[PBE] Ba2ZrTiO6 (P4/mmm): volume = 14.1 Å³/atom
[rev-vdW-DF2] Bi2NbTe3 (P-3m1) (remark: doubtful: it relaxed to a cell whose proportions differ from the given one's by over 8%; without LO-TO splitting): highest zone-center phonon frequency = 97 cm-1
[r²SCAN] Fe2GeSi (P-6m2), +3% biaxial strain in the (0001) plane: net magnetic moment = 0.95 μB/atom; vs measured: unstrained FeSi0.5Ge0.5 (alloy, cubic FeSi type, P213): saturation moment per atom = 0.1 μB (polycrystal, 5 K, spontaneous moment, SQUID magnetometry)
[rSCAN] BaSrNiAsO6 (P4/nmm) (remark: doubtful): density of states within about 0.4 eV of the Fermi level = 0.246 states/eV per atom
[PBE] Lu2InN3 (Immm): density = 10.54 g/cm³, mean distance to the nearest neighbour = 2.349 Å, lattice constant a = 3.367 Å, lattice constant b = 4.755 Å, lattice constant c = 9.977 Å, mean distance from the Lu site to its 6 nearest neighbours = 2.359 Å
[PET-MAD-S 1.6 (machine-learned potential)] rock-salt PbSe (Fm-3m), -0.8% uniaxial strain along [110] (remark: without LO-TO splitting): highest zone-center phonon frequency = 50 cm-1; vs measured: unstrained PbSe (Fm-3m): zone-centre TO phonon = 5.4 meV (far-infrared reflection)
[GFN1-xTB (tight binding)] W2SSe3 (P2/m), +1% biaxial strain in the (001) plane: energy relative to the unstrained cell = 2.355 meV/atom, mean in-plane stress, positive in tension = 2.024 GPa
[PBEsol+D3] In5GaSe5S (P3m1): calculated band gap = 0.28 eV
[vdW-DF-C09] Nowotny–Juza lithium zinc arsenide: bulk modulus = 65 GPa
[MACE-MPA-0 (machine-learned potential)] SnO2 (tin(IV) oxide) (P3_121): volume = 19.4 Å³/atom; vs measured: SnO2 (P42/mnm): volume = 11.91 Å³/atom (diffraction)
[LDA] PbGe2SiTe5 (P3m1) (remark: doubtful: it includes the strain energy of another functional's geometry): formation energy = -0.05 eV/atom
[r²SCAN] ordered Si0.5Ge2.5N4 (Pm), biaxially strained by -1.5% in the (001) plane: mean electron effective mass = 0.30 m_e